PBE+D3 gives the cesium gadolinium cadmium selenide CsGdCdSe$_{3}$ [Cmcm] a volume of 31.2 A^3/atom. Experiment gives it a volume of 31.48 Å³/atom (153 K, diffraction). PET-MAD (a learned potential that was trained on r2SCAN), at its own relaxed structure and not DFT's gives YAl2 [Fd-3m] a volume of 20.3 A^3/atom. optB88-vdW predicts that L21 GeRu$_{2}$V has a volume of 13.7 A^3/atom. vdW-DF-cx gives I$_{4}$STl$_{6}$ [P4/mnc] a volume of 35.7 A^3/atom. Experiment gives it a volume of 36.69 Å³/atom (293 K, diffraction). PET-OMATPES (a learned potential that was trained on r2SCAN), at its own relaxed structure and not DFT's gives orthorhombic IrV a volume of 13.6 A^3/atom. In experiments on IrV (Cmmm), the volume is 13.67 Å³/atom (diffraction). PBE+D3 predicts that the lithium barium gallium selenide LiBa$_{4}$Ga$_{5}$Se$_{12}$ [P$\bar{4}$2$_{1}$c] has a volume of 27.3 A^3/atom. As measured, LiBa4Ga5Se12 (P-421c) has a volume of 27.35 Å³/atom (93 K, diffraction). revTPSS predicts that α-MnAs [P63/mmc] has a volume of 15.4 A^3/atom. In the lab, MnAs (Pnma) shows a volume of 16.73 Å³/atom (diffraction). BEEF-vdW gives cubic Laves phase Zn$_{2}$Zr a volume of 17.1 A^3/atom. In the lab, it shows a volume of 16.86 Å³/atom (diffraction). DFT-PBE predicts that spinel Fe$_{2}$O$_{4}$Zn [Fd$\bar{3}$m] has a volume of 10.9 A^3/atom. As measured, Fe2O4Zn (Fd-3m) has a volume of 10.74 Å³/atom (diffraction). DFT-PBE predicts that carlinite (STl$_{2}$) has a volume of 32.9 A^3/atom. Experiment gives it a volume of 28.71 Å³/atom (diffraction). revTPSS gives face-centered cubic Ir a volume of 14.0 A^3/atom. In the lab, it shows a volume of 14.15 Å³/atom (diffraction). AM05 gives CCs$_{2}$O$_{3}$ [P2$_{1}$/c] a volume of 22.1 A^3/atom. Experimentally, CCs2O3 (P21/c) has a volume of 21.21 Å³/atom (diffraction). OFR2 gives the calcium zinc nitride CaZn$_{2}$N$_{2}$ [P$\bar{3}$m1] a volume of 12.1 A^3/atom. r2SCAN+D3 predicts that intermetallic Cr$_{3}$Ir [Pm$\bar{3}$n] has a volume of 12.9 A^3/atom. When it is measured, the volume is 12.71 Å³/atom (diffraction). DFT-PBEsol predicts that the cesium gadolinium zinc telluride CsGdZnTe$_{3}$ [Cmcm] has a volume of 35.4 A^3/atom. In the lab, CsGdZnTe3 (Cmcm) shows a volume of 35.98 Å³/atom (153 K, diffraction). B3LYP predicts that NaCl-type OSr has a volume of 17.6 A^3/atom. In experiments on it, the volume is 17.18 Å³/atom (diffraction). DFT (LDA) gives ScOs2 [P63/mmc] a volume of 16.0 A^3/atom. MS2 gives tetragonal BiBrO [P4/nmm] a volume of 22.0 A^3/atom. In experiments on it, the volume is 20.64 Å³/atom (diffraction). BLYP predicts that B$_{4}$O$_{7}$Sr [Pmn2$_{1}$] has a volume of 8.8 A^3/atom. Experimentally, it has a volume of 8.37 Å³/atom (diffraction). LAK predicts that FeO$_{4}$S [Pnma] has a volume of 12.0 A^3/atom. Experiment gives it a volume of 11.81 Å³/atom (293 K, diffraction). LAK predicts that the ytterbium chloride YbCl$_{2}$ [Pbca] has a volume of 25.3 A^3/atom. Experimentally, it has a volume of 25.61 Å³/atom (diffraction). rev-vdW-DF2 gives tetradymite-type Sb2Te2Se [R-3m] a volume of 30.9 A^3/atom. Measurements on it find a volume of 30.32 Å³/atom (302 K, diffraction). RPBE gives BBr$_{3}$O$_{7}$Pb$_{7}$ [C2/c] (remark: it relaxed far from the starting structure) a volume of 25.8 A^3/atom. Measurements on BBr3O7Pb7 (C2/c) find a volume of 21.17 Å³/atom (293 K, diffraction). r2SCAN0 gives the barium magnesium tantalum oxide Ba$_{3}$MgTa$_{2}$O$_{9}$ [P$\bar{3}$m1] a volume of 13.5 A^3/atom. Experiment gives it a volume of 13.65 Å³/atom (diffraction). revTPSS gives the titanium germanide Ti$_{5}$Ge$_{3}$ [P6$_{3}$/mcm] a volume of 15.7 A^3/atom. Experiment gives it a volume of 16.06 Å³/atom (diffraction). DFT-HSE06 predicts that Pt [Fm$\bar{3}$m] has a volume of 15.2 A^3/atom. In experiments on it, the volume is 15.08 Å³/atom (diffraction). rVV10 gives intermetallic NdIr$_{2}$ [Fd$\bar{3}$m] a volume of 19.6 A^3/atom. In the lab, it shows a volume of 18.33 Å³/atom (diffraction). RPBE gives Cu$_{12}$S$_{13}$Sb$_{4}$ tetrahedrite a volume of 20.2 A^3/atom. Measurements on it find a volume of 19.00 Å³/atom (295 K, diffraction). PBE+D3 gives skutterudite As$_{3}$Ir a volume of 19.2 A^3/atom. As measured, it has a volume of 18.97 Å³/atom (diffraction). LAK gives the osmium oxide OsO$_{2}$ [P4$_{2}$/mnm] a volume of 11.2 A^3/atom. Experiment gives it a volume of 10.75 Å³/atom (diffraction). RPBE predicts that orthorhombic Sb$_{2}$Se$_{3}$ [Pnma] (remark: it relaxed far from the starting structure) has a volume of 39.5 A^3/atom. Measurements on Sb2Se3 (Pnma) find a volume of 26.92 Å³/atom (diffraction). rev-vdW-DF2 gives BiCuOSe [P4/nmm] a volume of 17.4 A^3/atom.